DFT results

formula & symmetry & case & functional & remark & result & expt. \\
\hline
Ta$_{5}$Zn & P$\bar{6}$2m & - & PET-OMAD-S (machine-learned potential) & - & volume 17 Å³/atom & - \\
Pb2SnS2Se & I4/mmm & - & DFT (r2SCAN) & - & volume 27 Å³/atom & - \\
BaCl$_{6}$Na$_{2}$Sn & R3 & - & B3LYP+SOC & - & calculated band gap 5.1 eV & - \\
SrMgSSe & R3m & - & PET-OMat-S (machine-learned potential) & - & mean lattice thermal conductivity at 300 K 2.101 W/(m K); lattice thermal conductivity across the c axis at 300 K 1.919 W/(m K); lattice thermal conductivity along the c axis at 300 K 2.464 W/(m K); mean lattice thermal conductivity at 300 K with a single isotope of each element 2.118 W/(m K) & - \\
Ge$_{2}$Ru$_{3}$Ta & P4/mmm & +1.6% [001] uniaxial strain, lateral dimensions fixed & DFT (r2SCAN) & - & lowest optical phonon at the zone centre (negative if imaginary) 74.51 cm⁻¹ & - \\
Fe$_{3}$Si$_{2}$W & P4/mmm & - & mTASK & - & density of states within about 0.2 eV of the Fermi level 0.366 states/eV per atom & - \\
Y2PdN2 & I4/mmm & - & DFT (PBEsol) & - & density of states within about 0.2 eV of the Fermi level 0.071 states/eV per atom; shear modulus (Hill average) 88.57 GPa; Young's modulus (Hill average) 223.3 GPa; elastic constant C11 293.5 GPa; elastic constant C12 89.55 GPa; elastic constant C13 71.23 GPa & - \\
Ag$_{2}$Br$_{3}$Cl$_{2}$Cs$_{3}$ & I4/mmm & -2% strain applied along the [110] axis & r²SCAN+SOC & - & energy relative to the unstrained cell 1.660 meV/atom; uniaxial stress, positive in tension -0.732 GPa & - \\
Ag$_{2}$Al$_{2}$Cu$_{3}$ & C2/m & - & PET-MAD-S 1.6 (machine-learned potential) & - & shear modulus (Hill average) 42.34 GPa; Young's modulus (Hill average) 113.2 GPa; Poisson's ratio (Hill average) 0.336; longitudinal speed of sound in a polycrystal 4.674 km/s; transverse speed of sound in a polycrystal 2.321 km/s; elastic Debye temperature 322.6 K & - \\
C$_{3}$NSc$_{5}$ & P6$_{3}$mc & under +3% shear between [0001] and [1$\bar{1}$00] & DFT (r2SCAN) & - & mean distance to the nearest neighbour 2.137 Å; shortest distance from Sc to its first shell of neighbours 2.061 Å; longest distance from Sc to its first shell of neighbours 2.318 Å & - \\
AlCuPtTa & F$\bar{4}$3m & - & DFT-LDA & - & density of states within about 0.2 eV of the Fermi level 0.486 states/eV per atom; mean Fermi velocity 4.787 10⁵ m/s & - \\
GaTaV & Imma & under biaxial strain of -1% in the (100) plane & DFT (r2SCAN) & without LO-TO splitting & top optical phonon 418 cm-1 & - \\
N$_{2}$TiZn & I$\bar{4}$2d & under +1.12% shear between [001] and [100] & DFT (r2SCAN) & - & mean distance to the nearest neighbour 1.950 Å; shortest distance from Zn to its first shell of neighbours 2.039 Å; longest distance from Zn to its first shell of neighbours 2.044 Å & - \\
Bi$_{2}$CoO$_{6}$ & P$\bar{3}$1m & +0.8% strain applied along the [0001] axis & DFT (PBEsol) & doubtful: the cells may be in different spin or electronic states, so their differences needn't come from the stated change; without LO-TO splitting & top optical phonon 479 cm-1 & - \\
BPd$_{2}$ & Pnnm & - & hybrid DFT (HSE06) & - & density of states within about 0.4 eV of the Fermi level 0.208 states/eV per atom & - \\
La2PtPdP2 & P-6m2 & -1% biaxial strain in the (0001) plane & PET-OMat-S (machine-learned potential) & - & lowest optical phonon at the zone centre (negative if imaginary) 52.13 cm⁻¹ & - \\
ZnTe & F-43m & - & DFT (r2SCAN) & - & volume 29 Å³/atom & volume 28.08 Å³/atom (diffraction) \\
CaRhO6I & P312 & - & DFT-LDA & doubtful & hole mass (harmonic mean over directions) 2.720 m_e & - \\
Sn2SiGe4C & Cm & - & DFT (PBEsol) & - & volume 22 Å³/atom & - \\
BrHSSr & P6$_{3}$mc & - & hybrid DFT (HSE06) & - & lattice constant a 4.663 Å; lattice constant c 12.78 Å; density 2.769 g/cm³; mean distance to the nearest neighbour 2.198 Å & - \\
CoGa$_{2}$Se$_{4}$ & I$\bar{4}$2m & +1.5% equibiaxial strain in (001), other strain components zero & hybrid DFT (HSE06) & - & mean distance to the nearest neighbour 2.448 Å; shortest distance from Se to its first shell of neighbours 2.446 Å; longest distance from Se to its first shell of neighbours 2.461 Å & - \\
Ge$_{2}$PbSi$_{8}$Sn & P1 & +2.4% equibiaxial strain in (010), other strain components zero & PET-OMat-S (machine-learned potential) & without LO-TO splitting & top optical phonon 455 cm-1 & - \\
Au$_{2}$GeMnSe$_{4}$ & I$\bar{4}$2m & - & DFT (r2SCAN) & - & energy of formation -0.3 eV/atom & - \\
CoGe$_{4}$Hf$_{2}$TiV$_{4}$ & Amm2 & - & DFT (r2SCAN) & without LO-TO splitting & top optical phonon 329 cm-1 & - \\